compound & space group & system & method & remark & E$_{vac}$ − E$_{VBM}$ [eV] & experiment \\
\hline
TiGe$_4$O$_{10}$(112) surface & P$\bar{1}$, no. 2 & - & r2SCAN meta-GGA & - & 8.01 & - \\
Ta$_3$O$_7$F(100) surface & Cmmm, no. 65 & - & r2SCAN meta-GGA & - & 7.45 & - \\
Sr2SbH & P4/nmm & (001) surface & r2SCAN+rVV10 & - & 3.06 & - \\
Al$_2$GeTe(112) surface & P$\bar{4}$m2, no. 115 & - & r2SCAN meta-GGA & - & 5.10 & - \\
GeTe & Pnma & (100) surface & r2SCAN+D4 & - & 4.46 & - \\
IrRbS$_2$(0001) surface & R$\bar{3}$m, no. 166 & - & r2SCAN+rVV10 & - & 1.65 & - \\
Sc$_2$SeS$_2$(0001) surface & P$\bar{3}$m1, no. 164 & - & r2SCAN+rVV10 & - & 6.51 & - \\
CdAg$_2$SiSe$_3$S(010) surface & Pc, no. 7 & - & r2SCAN meta-GGA & - & 5.76 & - \\
CuHg2GaS4 & I-42m & (001) surface & r2SCAN meta-GGA & - & 5.08 & - \\
Th$_2$N$_2$S(01$\bar{1}$1) surface & P$\bar{3}$m1, no. 164 & - & r2SCAN+rVV10 & - & 4.55 & - \\
Re$_2$MgBa$_3$O$_9$(01$\bar{1}$2) surface & P$\bar{3}$m1, no. 164 & - & r2SCAN meta-GGA & - & 3.27 & - \\
SnSrGeO$_5$(100) surface & C2/c, no. 15 & - & r2SCAN meta-GGA & - & 6.54 & - \\
barium hexaselenodiphosphate(IV) & P2$_1$/c, no. 14 & (011) surface plane & r2SCAN+rVV10 & - & 5.46 & - \\
Gd$_6$TeO$_{12}$(0001) surface & R$\bar{3}$, no. 148 & - & r2SCAN meta-GGA & - & 5.96 & - \\
ZnAu2O4 & I41/amd & (001) surface & r2SCAN+U & - & 6.51 & - \\
MnSrS$_2$(101) surface & Pnma, no. 62 & - & r2SCAN+rVV10 & - & 4.85 & - \\
Cs2TeS2 & Cmc21 & (110) surface & r2SCAN+rVV10 & - & 3.75 & - \\
In$_2$HgTe$_2$(0001) surface & R$\bar{3}$m, no. 166 & - & r2SCAN+rVV10 & - & 5.56 & - \\
elpasolite caesium silver bismuth chloride(111) surface & - & - & r2SCAN+rVV10 & - & 5.47 & Cs2AgBiCl6 (Fm-3m): ionisation energy 6 eV (film, UPS) \\
Nb$_3$Ca$_2$LiO$_{10}$(001) surface & P2$_1$/c, no. 14 & - & r2SCAN meta-GGA & - & 5.47 & - \\
AuSr$_2$Sb(111) surface & Fm$\bar{3}$m, no. 225 & - & r2SCAN+rVV10 & - & 3.01 & - \\
MgGa2SnAs4 & I-42m & (102) surface & r2SCAN+rVV10 & - & 5.19 & - \\
ZnAlPS & R3m & (11-20) surface & GGA-PBEsol & - & 5.84 & - \\
Tb2SnSe4 & P2/m & (001) surface & r2SCAN meta-GGA & 4f levels left out & 5.08 & - \\
Sr$_3$RhC$_3$N$_3$(10$\bar{1}$0) surface & P6$_3$/m, no. 176 & - & r2SCAN meta-GGA & - & 2.43 & - \\
Li2BaSi & Pmmn & (101) surface & r2SCAN meta-GGA & - & 2.72 & - \\
VHo$_3$O$_6$(21$\bar{3}$1) surface & R$\bar{3}$, no. 148 & - & r2SCAN meta-GGA & 4f levels left out & 3.28 & - \\
AgKSe(001) surface & P4/nmm, no. 129 & - & r2SCAN+rVV10 & - & 2.40 & - \\
La$_2$Sr$_2$O$_5$(110) surface & Cmce, no. 64 & - & r2SCAN meta-GGA & - & 4.41 & - \\
AlLa$_3$O$_6$(110) surface & Cmc2$_1$, no. 36 & - & r2SCAN meta-GGA & - & 4.77 & - \\
S12A7(100) surface & I$\bar{4}$, no. 82 & - & r2SCAN+rVV10 & - & 4.91 & - \\
Y2O2Se & I4/mmm & (103) surface & r2SCAN+rVV10 & - & 4.31 & - \\